crystal & symmetry & system & functional & calculated smallest direct gap [eV] & measured \\
\hline
(100) monoclinic GaAlO$_{3}$ surface & #12 & 11.7 Å thick layer & DFT (LDA) & 3.079 & GaAlO3 (alloy, R-3c): band gap 6.45 eV (film, XPS energy-loss onset) \\
(0001) rhombohedral In$_{2}$O$_{3}$ surface & - & 4.8 Å thick layer & HSE06@PBE & 2.689 & In2O3 (Ia-3): optical gap 3.75 eV (direct, undoped) \\
Bi2O2Se & I4/mmm & (100) surface, 7.7 Å film & PBE0 & 2.967 & - \\
InAlPAs & R3m & - & DFT-PBE & 0.605 & - \\